Calculated properties

With DFT-r2SCAN, we obtain for La2 O2 Se1 in P-3m1 a ΔHf of -3.40 eV per atom.

Calculations on vanadium technetium fluoride (V3Tc2F15) in P1 with r2SCAN+U yield a calculated energy band gap of 0.00 eV.

Calculations on Cl2 Co9 O8 in P-4m2 with DFT-r2SCAN yield a net spin moment of 0.00 μB per atom.

With r2SCAN+U+rVV10, we obtain for cobalt ruthenium chloride (CoRuCl6) in R3 a calculated energy band gap of 0.15 eV.

Calculations on Be12 C3 N4 in R3 with DFT-HSE06 yield a calculated energy band gap of 3.03 eV.

Calculations on cobalt sulfide (CoS2) in Pnnm with DFT-r2SCAN yield a ΔHf of -0.46 eV per atom. Experiment gives CoS2 (Pa-3) a formation enthalpy of -153 kJ/mol.

Calculations on actinium nickel manganese oxide (Ac2NiMnO6) in R-3 with DFT-HSE06 yield a largest atomic magnetic moment of 2.69 μ_B, a spontaneous magnetization of 0.49 T and a ferromagnetic stabilization energy relative to the lowest competing magnetic order of 36 meV per magnetic atom.

With r2SCAN+rVV10, we obtain for Ge1 Mn2 Te3 in R-3m a ΔHf of -0.36 eV per atom.

Calculations on yttrium osmium boride (YOsB2) in Pnma (no spin) with DFT-r2SCAN yield a ΔHf of -0.62 eV per atom.

Calculations on C2 Hg1 N2 in I-42d with r2SCAN+rVV10 yield a volume of 19.6 Å3/atom. In the lab, C2 Hg1 N2 (I-42d) shows a volume of 20.90 Å³/atom (diffraction).

With r2SCAN+U, we obtain for lead manganese oxide (PbMn15O16) in I-42m a ΔHf of -1.90 eV per atom.

Calculations on thallium mercury fluoride (TlHgF3) in P63mc with DFT-HSE06 yield a ΔHf of -1.56 eV per atom.

With DFT-HSE06, we obtain for thallium lutetium fluoride (Tl2LuF5) in Cmcm a calculated energy band gap of 4.75 eV.

With DFT-PBE, we obtain for Tm2Ni9Be8 in R-3m (remark: 4f moments left out) a net spin moment of 0.00 μB per atom.

Calculations on C2 N2 S1 in Pmn21 with r2SCAN+D4 yield a volume of 19.8 Å3/atom. As measured, C2 N2 S1 (Pbca) has a volume of 18.88 Å³/atom (diffraction).

Calculations on thallium nickel manganese chloride (Tl2NiMnCl6) in P4/mmm with r2SCAN+U+rVV10 yield a calculated energy band gap of 2.42 eV.

Calculations on erbium iridium platinum silicide (Er2Ir3PtSi4) in P-4m2 with DFT-PBE yield a density of 12.08 g/cm^3, a decomposition energy ΔEd (compound minus competing phases) of 30 meV/atom and an electronic density of states at the Fermi level N(EF) of 0.37 per eV per atom.

Calculations on neodymium thorium ruthenium silicide (NdThRu3Si3) in P4/nmm with DFT-r2SCAN (remark: 4f moments left out) yield a net spin moment of 0.00 μB per atom.

Calculations on the W-Be compound WBe in Pm-3m with DFT-PBE yield a volume of 12.1 Å3/atom.

Calculations on the Ti-Ga-Sn compound Ti15Ga2Sn3 in Cm with DFT-PBE yield a ΔHf of -0.29 eV per atom.

Calculations on YAgSe2 in P212121 with r2SCAN+rVV10 yield a density of 6.02 g/cm^3, a decomposition energy ΔEd (compound minus competing phases) of 13 meV/atom and a cohesive energy of 4.65 eV per atom. Experiment gives it a density of 5.79 g/cm³ (orthorhombic, AgErSe2 type, X-ray density).

Calculations on lithium manganese fluoride (LiMn2F6) in P42nm with r2SCAN+U yield a ΔHf of -2.93 eV per atom.

Calculations on MnCoBe2 in Fm-3m with DFT-r2SCAN yield a volume of 9.3 Å3/atom.

With r2SCAN+rVV10, we obtain for Rb2FeBr5 in I4mm a net spin moment of 0.00 μB per atom.

Calculations on ordered Mg0.5Zn0.5Rh in Fm-3m with DFT-r2SCAN yield a density of 8.80 g/cm^3, a cohesive energy of 3.97 eV per atom and an electronic density of states at the Fermi level N(EF) of 0.478 per eV per atom.

Calculations on K2CuMnF6 in P4/mbm with r2SCAN+U yield a net spin moment of 0.40 μB per atom.

Calculations on BaPb2Cl6 in P-31m with HSEsol yield a net spin moment of 0.00 μB per atom.

Calculations on Cl1 Mn1 O3 in Cmc21 with DFT-PBE yield a volume of 23.7 Å3/atom.

Calculations on sodium palladium oxide (NaPd2O3) in R-3m with HSE06+D3 yield a calculated direct band gap of 2.05 eV, a density of 5.64 g/cm^3 and a decomposition energy ΔEd (compound minus competing phases) of 91 meV/atom.

With DFT-PBEsol, we obtain for the Ni-Ru-Rh compound NiRu3Rh2 in P-62m a density of 12.12 g/cm^3 and an electronic density of states at the Fermi level N(EF) of 1.34 per eV per atom.

Calculations on Bi2ONF in Pnma with r2SCAN+D4 yield a density of 9.05 g/cm^3 and a decomposition energy ΔEd (compound minus competing phases) of 231 meV/atom.

With DFT-r2SCAN, we obtain for the Mg-Au compound MgAu3 in I4/mmm a density of 14.79 g/cm^3, a decomposition energy ΔEd (compound minus competing phases) of -3 meV/atom, a cohesive energy of 3.40 eV per atom and an electronic density of states at the Fermi level N(EF) of 0.24 per eV per atom.